Simulation summary

Within r²SCAN, hexagonal ZrFe6Ge6 (P6/mmm) (+2.4% biaxial strain parallel to (11-20)) is found to have an average volume per atom of 14.5 Å³ per atom. Measurements on unstrained ZrFe6Ge6 (P6/mmm) find a volume of 13.59 Å³/atom (diffraction).
Within vdW-DF-cx, CsCl-type RuGa is found to have an average volume per atom of 13.7 Å³ per atom. When it is measured, the volume is 13.64 Å³/atom (diffraction).
Within SevenNet-l3i5 (machine-learned potential), In2AsSb (P3m1) (+2% biaxial strain in the (0001) plane) is found to have an average volume per atom of 33.7 Å³ per atom.
monoclinic ordered Sn0.5Ge1.5SiN4 (Pm) (-1.5% axial strain in the [100] direction) was studied in MACE-MPA-0 (machine-learned potential), where its average volume per atom equals 12.5 Å³ per atom.
Within GGA-PBEsol, hexagonal Th2PtAu3 (P-6m2) is found to have an average volume per atom of 21.7 Å³ per atom.
Mg2SSe (Cm) was studied in PET-OMAD-S (machine-learned potential), where its average volume per atom equals 24.3 Å³ per atom.
Within GGA-PBEsol, rhombohedral InBP2 (R3m) (under 3 GPa pressure) is found to have an average volume per atom of 17.2 Å³ per atom.
orthorhombic ReFePtNi (Pmmm) was studied in SevenNet-l3i5 (machine-learned potential) (remark: not the ground state; doubtful: it relaxed to a cell whose proportions differ from the given one's by over 8%), where its average volume per atom equals 13.0 Å³ per atom.
monoclinic AuAgTe4 (P2/c) (-4.5% biaxial strain parallel to (100)) was studied in r²SCAN, where its average volume per atom equals 27.6 Å³ per atom. In the lab, unstrained AuAgTe4 (P2/c) shows a volume of 27.81 Å³/atom (diffraction).
rhombohedral Mg2Cd4ZnSe7 (R3m) (+3% axial strain in the [0001] direction) was studied in GGA-PBEsol, where its average volume per atom equals 27.1 Å³ per atom.
HfGe2Si3N8 (C2) (-1% biaxial strain in the (001) plane) was studied in r²SCAN, where its average volume per atom equals 10.7 Å³ per atom.
Within CHGNet 0.3.0 (machine-learned potential), hexagonal Na6GeS (P-6m2) (under 1 GPa pressure) is found to have an average volume per atom of 23.9 Å³ per atom.